First-principles data

Within r2SCAN, Dy2MoO6 in No. 15 is found to have a VB1–VB2 splitting of 0.30 eV.
KPrPdO3 in C2/m was studied in r2SCAN, where its average K Bader charge equals 0.82 e, its average Pr Bader charge equals 2.16 e, its average Pd Bader charge equals 0.75 e and its average O Bader charge equals -1.24 e.
Cs2KMg2Br7 in No. 139 was studied in r2SCAN+rVV10, where its electron effective mass equals 0.44 m0.
Ni2RhGe in No. 69 was studied in r2SCAN, where its net magnetic moment μ equals 0.3 μB per atom.
BaAgCd2 in No. 63 was studied in r2SCAN, where its Ag–Cd nearest-neighbor distance equals 2.92 Å and its Ba–Ag nearest-neighbor distance equals 3.23 Å.
Within r2SCAN shifted to the HSE06 gap, BaSrTa2O7 in No. 71 is found to have a refractive index for 589 nm light polarised parallel to the a-axis of 2.05, a refractive index at 589 nm for light polarized along b of 2.06 and a c-axis refractive index at 589 nm of 2.08.
MoPt2-type VPt2 was studied in r2SCAN, where its color coordinate L* equals 83, its a* equals 1, its b* coordinate in CIELAB colour space equals -2 and its C*ab equals 3.
TiSnSe3 in No. 62 was studied in r2SCAN+rVV10 shifted to the HSE06 gap, where its refractive index for 589 nm light polarised parallel to the a-axis equals 4.02, its refractive index at 589 nm for light polarized along b equals 3.65 and its c-axis refractive index at 589 nm equals 3.53.
ordered BaAu2Sn1.5Ge0.5 in No. 115 was studied in r2SCAN, where its Au–Ge nearest-neighbor distance equals 2.76 Å, its Au–Sn nearest-neighbor distance equals 2.76 Å and its Ba–Au nearest-neighbor distance equals 3.66 Å.
Li2TlCoO4 in No. 121 was studied in r2SCAN+U, where its 2p-projected electron count per O site in the occupied bands equals 5.1 and its occupied O 2p band center relative to the valence band maximum equals -2.55 eV.
Ca2LaZn6 in No. 191 was studied in r2SCAN, where its product of resistivity and electron mean free path along the least favourable axis equals 17.2 ×10⁻¹⁶ Ω m².
Within r2SCAN, LaGeS3 in P21/c is found to have a VB1–VB2 splitting of 0.27 eV.
La2NiPtP2 in P-6m2 was studied in r2SCAN, where its color coordinate L* equals 71, its a* equals -5, its b* coordinate in CIELAB colour space equals 8 and its C*ab equals 9.
Within r2SCAN, Cu3Ag in No. 47 is found to have an unscreened plasma energy of the conduction electrons of 8.67 eV, a lowest unscreened intraband plasma energy over electric-field directions of 8.55 eV, a localised surface plasmon Q factor (−ε1/ε2) for 633 nm light of 1.7, a solar energy absorption of an opaque layer of 18 %, a daylight transmittance of a 10 nm film of 44 % and a hyperbolic bandwidth of 0.00 eV.
Within r2SCAN, Ba5PuN4F2 in Amm2 is found to have a density-of-states mass of conduction electrons of 0.36 m0, an effective density of states at the conduction band edge at 300 K of 5.4e+18 cm^-3, an energy separation to the next conduction band of the same spin of 0.66 eV, a separation between Ec↑ and Ec↓ of 0.12 eV, a hole effective mass of 4.0 m0 and a hole DOS effective mass of 4.0 m0.
Sc3NiRh2 in No. 123 was studied in r2SCAN, where its reflection dip wavelength λ_dip equals 500 nm and its reflectance at the dip equals 30 %.
Within r2SCAN shifted to the HSE06 gap, Fr2Sn(NH2)6 in No. 147 is found to have a zero-frequency electronic refractive index of 1.73, an optical dielectric constant of 2.98, a refractive index at 589 nm of 1.76, a Δn(λ → ∞) of 0.040, a birefringence Δn at 589 nm of 0.051 and an Abbe number Vd of 33.
Within r2SCAN, the Mössbauer signal from 193Ir nuclei in BaIr2Ga2B in No. 123 is found to have an Ir Mössbauer shift δ (w.r.t. Ir metal) of -0.34 mm/s.
Within r2SCAN+rVV10, C18H42B20 in No. 2 is found to have a 2p-projected electron count per C site in the occupied bands of 3.2, an occupied C 2p band center relative to the valence band maximum of -4.30 eV, a 1s-projected electron count per H site in the occupied bands of 0.8, an occupied H 1s band center relative to the valence band maximum of -3.63 eV, a 2p-projected electron count per B site in the occupied bands of 2.3 and an occupied B 2p band center relative to the valence band maximum of -4.01 eV.
Within r2SCAN, TiMnRh2 in No. 123 is found to have a d ln μ/d ln V of the magnetic moment μ of 0.32 and a K of 188 GPa.
SrMn4Sb12 in No. 204 was studied in r2SCAN, where its mean Sr Bader volume equals 20.7 Å3, its mean Mn Bader volume equals 14.1 Å3 and its mean Sb Bader volume equals 30.8 Å3.
Within r2SCAN+U, CePO4 in P21/c (remark: One compound that might be among its lowest competing phases, Ce16O27 (from the Materials Project, space group P1, with 86 atoms in its primitive cell), went uncalculated, so the energy above the hull may be too low) is found to have an energy above hull (E_hull) of 0.0 meV atom⁻¹.
K4NpPu3S8 in No. 166 was studied in r2SCAN+rVV10, where its Pu–S nearest-neighbor distance equals 2.81 Å, its Np–S nearest-neighbor distance equals 2.82 Å and its K–S nearest-neighbor distance equals 3.19 Å.
ScHf3P4 in No. 13 was studied in r2SCAN, where its DOS at EF with SOC equals 0.34 per eV per atom and its E_coh (SOC) equals 5.92 eV atom⁻¹.